Crystal; Symmetry; System; Method; Remark; Result; measured
Cd2InTlF4Cl2; I4mm, tetragonal; at 1 GPa; GGA-PBEsol; -; static εr 20.2; -
Ni3La2Ge; P-6m2, hexagonal; under biaxial strain of +1% in the (0001) plane; MACE-MPA-0 (machine-learned potential); -; "E_strained − E_unstrained 1.633 meV per atom; direction-averaged in-plane stress σip (positive for tension) 1.259 GPa"; -
hcp aluminum; -; -; HISS; -; V/N 16.2 Å^3/atom; Al (Fm-3m): volume 16.41 Å³/atom (diffraction)
Sn2Au; Pnnm, orthorhombic; -; TPSS; -; mean density of states in a window of roughly ±0.2 eV centred on EF 0.374 states/eV per atom; -
ZnAgSr; Imm2, orthorhombic; -; HSE; doubtful: it includes the strain energy of another functional's geometry; E_form -0.24 eV/atom; -
Al2B4As3Sb3; P3m1; on the lattice of Ga2B4As3Sb3; r²SCAN; -; "mean distance to the closest neighbouring atom 2.228 angstrom; Al-site bond length averaged over the 4 nearest neighbours 2.412 angstrom"; -
Fe5Hf; F-43m, cubic; -; HSE; -; calculated energy gap 0.00 eV; -
ZnHfO3; R-3; -; r²SCAN; -; calculated Eg^dir 4.861 eV; -
Au3CuF8; C2/m, monoclinic; -; HSE06+D3(BJ); -; E_form -0.98 eV/atom; -
LiYF4; P4/mmm; -; TPSS; doubtful; average electron effective mass 2.08 m_e; -
TaW3; P4/mmm, tetragonal; -; PET-OMAD-S (machine-learned potential); -; bulk modulus B0 266 GPa; -
sodium hexafluorotitanate; P-62m, hexagonal; -; GGA-PBEsol; -; "Hill-averaged shear modulus GH 27.93 GPa; polycrystalline Young's modulus (Hill) 72.83 GPa; second-order elastic constant C11 112.1 GPa; second-order elastic constant C12 57.60 GPa; second-order elastic constant C13 27.21 GPa"; -